Simulation summary

HfTi3N4 [P4/mmm] by GFN1-xTB (tight binding) => volume 9 Å³ per atom
PbPdAg2O4 [I-4m2] by SevenNet-l3i5 (machine-learned potential) => formation energy -0.3 eV per atom
ordered Mg0.2Zn0.8O [Cm], (100) plane strained biaxially by -1% by GGA-PBE => mean electron effective mass 0.19 electron masses
Na5Ag3O4 [I4/mmm] by optB88-vdW => computed band gap 0.3 eV
yttrium chromite (YCrO3) [Pnma], FM ordering by PBE+U => largest spin moment on one atom 2.807 μB [experimental value: YCrO3 (Pnma): ordered moment = 2.96 μB (for Cr, 4.2 K)]
Mn2Ag4GaSn [R-3m] by PET-OMat-S (machine-learned potential) => lowest optical phonon at the zone centre (negative if imaginary) 43.43 cm⁻¹
ordered W0.5Mo0.5Te2, two-dimensional (2D) nanosheet, biaxially strained in plane by +0.8% by DFT-LDA => electron affinity 3.9 eV
Ti4ZnSnC2 [P-6m2] by GGA-PBEsol => density of states within about 0.2 eV of the Fermi level 0.450 states/eV per atom
Sn2In2AuSb [R3m], (0001) plane strained biaxially by +1.2% by r²SCAN (remark: doubtful) => energy relative to the unstrained cell 1.795 meV/atom
EuGeN2 [P3m1] by GGA-PBE (remark: doubtful) => density of states within about 0.2 eV of the Fermi level 0.940 states/eV per atom, spin polarisation near the Fermi level 88.57 %
Ba4Cr6MoO16 [Fmm2] by PBE+U => largest spin moment on one atom 2.840 μB
zinc(II) oxide (ZnO), (0001) plane strained biaxially by -1.5% by PET-MAD-S 1.6 (machine-learned potential) => volume 12 Å³ per atom [experimental value: unstrained ZnO (P63mc): volume = 11.90 Å³/atom (293 K, diffraction)]